Simulation summary

Compound & Space group & Theory & Remark & Net magnetic moment [μB per atom] & experiment \\
\hline
LiMnPO4 & Pnma, orthorhombic & r2SCAN+D3 & D3 may have made this false; in its own antiferromagnetic order & 0.00 & - \\
monoclinic MoO2 & P21/c & SCAN & - & 0.00 & - \\
CeB6 & Pm-3m, cubic & r2SCANh & - & 0.17 & - \\
chalcanthite (CuSO4·5H2O) & - & LDA & in its own antiferromagnetic order & 0.00 & - \\
spessartine (Mn3Al2Si3O12) & - & vdW-DF-cx & in its own antiferromagnetic order & 0.00 & - \\
C1b MnPtSn & - & PBE+D3 & - & 1.20 & saturation moment per atom 1.17 μB (ground state) \\
Cu2Sb-type Mn2Sb & - & rev-vdW-DF2 & - & 0.47 & saturation moment per atom 0.553 μB (polycrystal, SQUID magnetometry) \\
MnPSe3 & R-3 & vdW-DF3-opt2 & in its own antiferromagnetic order & 0.00 & - \\